Computed values

With DFT-HSE06, we obtain for hexagonal RaSrAs2 (P-62m) a calculated band gap of 0.84 eV.
Calculations on hexagonal K2TiSi3O9 (P63/m) with DFT-HSE06 yield a calculated band gap of 5.18 eV.
With DD-r²SCANH with spin-orbit coupling, we obtain for monoclinic CsAlS2 (C2/c) a calculated band gap of 5.98 eV.
Calculations on cubic Tc4H3 (Fd-3m) with DFT-r2SCAN yield a calculated band gap of 0.00 eV.
With DFT-r2SCAN, we obtain for Ni3Si7P10 (C2) a calculated band gap of 0.06 eV.
With r²SCAN+rVV10, we obtain for Hg2GeTe4 (I-4) a calculated band gap of 0.43 eV. Experiment gives it a band gap of 0.4 eV (polycrystal, Goldsmid-Sharp estimate from the measured Seebeck maximum).
Calculations on hexagonal LaI3 (P63/m) with DD-r²SCANH with spin-orbit coupling yield a calculated band gap of 3.53 eV. Experimentally, LaI3 (Cmcm) has a band gap of 3.3 eV.
Calculations on monoclinic RbTlTe3 (C2/c) with DFT-HSE06 yield a calculated band gap of 1.22 eV.
With GW (G0W0@HSE06), we obtain for SrZrO3 (Pnma) (start: HSE06) a calculated band gap of 6.31 eV.
Calculations on hexagonal ZnTe (P6422) with DFT-HSE06 yield a calculated band gap of 1.44 eV. In experiments on ZnTe (sphalerite, F-43m), the band gap is 2.25 eV (at Γ).
With DFT-HSE06, we obtain for orthorhombic CuTeCl (Cmcm) a calculated band gap of 0.46 eV. In the lab, CuTeCl (I41/amd) shows an optical gap of 1.4 eV (single crystal, 298 K, spectral reflectance).
Calculations on trigonal AgZr2S3Cl3 (P31m) with DFT-HSE06 yield a calculated band gap of 3.05 eV.
With DFT-HSE06, we obtain for double perovskite NaBa2IO6 a calculated band gap of 4.39 eV.
Calculations on PbBrCl3 (P21/m) with DD-RSH-CAM with spin-orbit coupling yield a calculated band gap of 3.84 eV.
With DFT-HSE06, we obtain for orthorhombic AgSbS2 (Fdd2) a calculated band gap of 1.03 eV. In experiments on AgSbS2 (phase not stated), the band gap is 1.73 eV.
Calculations on hexagonal AcCl3 (P63/m) with DD-r²SCANH with spin-orbit coupling yield a calculated band gap of 7.77 eV.
Calculations on hexagonal SrIF (P63/mmc) with DFT-HSE06 yield a calculated band gap of 4.77 eV.
Calculations on natrolite (Na2Al2Si3O10·2H2O) with DFT-HSE06 yield a calculated band gap of 6.41 eV.
With DFT-r2SCAN, we obtain for orthorhombic RbKO (Pnma) a calculated band gap of 2.86 eV.
Calculations on monoclinic SnS2O6F2 (P21/c) with DFT-HSE06 yield a calculated band gap of 5.62 eV.
With DFT-r2SCAN, we obtain for SrF2 (P-62m) a calculated band gap of 7.70 eV.
Calculations on tetragonal PdCu2Cd (P4/mmm) with DFT-r2SCAN yield a calculated band gap of 0.00 eV.
Calculations on K5Ti3O6F5 (P21) with DFT-HSE06 yield a calculated band gap of 2.81 eV.
Calculations on CaGaCH (P4/nmm) with DFT-r2SCAN yield a calculated band gap of 1.06 eV.